Computed values

evGW0@r2SCAN run on CdLiPS4 [I-4] finished: calculated Eg^dir = 5.317 eV
hybrid DFT (HSE06) run on As3Ga7P2Sb2 [Cm], at 0.5 GPa finished: calculated Eg^dir = 0.982 eV, median ħω of optical transitions = 4.557 eV
HISS run on La6O12U [R-3] finished: calculated Eg^dir = 4.571 eV, hole effective mass (harmonic mean over directions) = 3.517 m_e
hybrid DFT (HSE06) run on Rb2CaMgSb2 [P-4m2] finished: calculated Eg^dir = 1.813 eV, Voigt–Reuss–Hill shear modulus = 12.09 GPa, aggregate Young's modulus Y (VRH) = 30.32 GPa, single-crystal elastic constant C11 = 44.01 GPa, single-crystal elastic constant C12 = 8.96 GPa, single-crystal elastic constant C13 = 12.55 GPa
r2SCAN+rVV10 run on PbClI [Pnma] finished: calculated Eg^dir = 3.224 eV
DFT (PBEsol) run on CaCdCl6In2 [R3] finished: calculated Eg^dir = 3.257 eV
HSE06+D3(BJ) run on C28H24N2O4S4 [P-1], at 1 GPa (remark: doubtful: the cell isn't fully relaxed) finished: calculated Eg^dir = 1.936 eV
GW (G0W0 from r2SCAN) run on ordered Si0.5Sn0.5 [P-3m1], +1% uniaxial strain along [11-20] (remark: doubtful) finished: calculated Eg^dir = 0.662 eV
DFT (PBEsol) run on AlGa4InN6 [P3], -1.5% uniaxial strain along [0001] finished: calculated Eg^dir = 1.785 eV
RS-DDH run on C16H6Cl2N4 [P21/c], at 2 GPa finished: calculated Eg^dir = 2.757 eV
CAM-B3LYP run on Br2HfS2 [C2/m] finished: calculated Eg^dir = 5.533 eV
MS0 run on ScBi2SeS3Cl [Cm], +1.5% biaxial strain in the (001) plane, other dimensions held finished: calculated Eg^dir = 2.342 eV
DFT (PBEsol) run on AlIn3N6Sc2 [P3m1] finished: calculated Eg^dir = 1.400 eV
DFT (PBEsol) run on BeTe4TiTl2 [Fmm2] (remark: doubtful: the gap is so narrow that the bands may be crossed or inverted) finished: calculated Eg^dir = 0.046 eV
DFT (PBEsol) run on yttrium orthotantalate [Cmc21], +1.5% uniaxial strain along [001] finished: calculated Eg^dir = 3.785 eV [measured: unstrained YTaO4 (C2/c): optical gap = 5.0 eV (single crystal, absorption edge from Tauc plots of polarized transmittance)]
hybrid DFT (HSE06) run on scheelite-type calcium molybdenum oxide [I41/a], at 2 GPa finished: calculated Eg^dir = 5.033 eV [measured: CaMoO4 (tetragonal scheelite, I41/a) at ambient pressure: band gap = 3.79 eV (powder, UV-vis diffuse reflectance)]